Simulation summary

Mn1 O4 Pt1 (space group P$\bar{1}$, #2) | optB88-vdW | largest atomic spin magnetic moment: 2.701 μB
CaMnBrCl5 (space group P1) | DFT-LDA | largest atomic spin magnetic moment: 2.876 μB
SrCuO6I (space group P312), -0.75% uniaxial strain along [1-100] | HSE06 hybrid DFT | largest atomic spin magnetic moment: 1.098 μB | strain-induced change in total energy: 0.380 meV per atom | σ$_{uniaxial}$ (tensile > 0): -1.179 GPa
MnPbO3 (space group R-3) | SCAN | largest atomic spin magnetic moment: 2.670 μB
Cl5 Cr1 Li2 O1 (space group Cm, #8) | PBEsol+U | largest atomic spin magnetic moment: 1.254 μB
Fe1 O1 Sc3 (space group Pm$\bar{3}$m, #221) | HSE12 | largest atomic spin magnetic moment: 3.309 μB
Fe2 Ge1 Si1 Y1 (space group I4mm, #107), +1.5% (001) biaxial strain, out-of-plane dimension fixed | HSE06 hybrid DFT (remark: doubtful: the cells may be in different spin or electronic states, so their differences needn't come from the stated change) | largest atomic spin magnetic moment: 2.953 μB | strain-induced change in total energy: -263.2 meV per atom | average in-plane normal stress (+ tensile, − compressive): 0.266 GPa
Al1 F5 Mn1 (space group Immm, #71), +0.8% (100) biaxial strain | DD-r2SCANH | largest atomic spin magnetic moment: 4.482 μB; vs measured: unstrained Al1 F5 Mn1 (phase not stated): ordered moment = 4.05 μB (for Mn, 1.2 K)
rhombohedral BiFeO$_{3}$ (space group R3c, #161), -1% (10$\bar{1}$0) biaxial strain | r2SCAN meta-GGA | largest atomic spin magnetic moment: 3.875 μB | strain-induced change in total energy: 1.075 meV per atom | average in-plane normal stress (+ tensile, − compressive): -1.442 GPa; vs measured: unstrained BiFeO3 (rhombohedrally distorted perovskite, R3c): ordered moment = 4.11 μB (single crystal, for Fe)
CdMnCr4Se8 (space group F-43m), on the lattice of MgMnCr4Se8 | r2SCAN meta-GGA | largest atomic spin magnetic moment: 4.377 μB
Cl3 Pu1 (space group P6$_{3}$/m, #176), +4.5% (0001) biaxial strain | SOGGA | largest atomic spin magnetic moment: 5.002 μB | strain-induced change in total energy: 12.96 meV per atom | average in-plane normal stress (+ tensile, − compressive): 1.793 GPa
Er1 F1 O1 (space group P4/nmm, #129) | GGA-PBEsol | largest atomic spin magnetic moment: 2.870 μB
Ni1 O4 W1 (space group P2/c, #13) | r2SCAN+rVV10 (remark: not the ground state) | largest atomic spin magnetic moment: 1.671 μB; vs measured: ordered moment = 2.25 μB (single crystal, for Ni, single-crystal neutron diffraction)
Cu1 Gd1 O2 (space group P6$_{3}$/mmc, #194) | DD-r2SCANH | largest atomic spin magnetic moment: 6.947 μB
Au1 Ir1 Sc4 (space group P4/mmm, #123), same cell size and shape as Ti$_{4}$IrAu | r2SCAN meta-GGA (remark: doubtful: a missing or small moment may come from starting with too little spin, or none) | largest atomic spin magnetic moment: 0.000 μB
Au1 Ni5 (space group P4/mmm, #123) | HSE06 hybrid DFT | largest atomic spin magnetic moment: 1.117 μB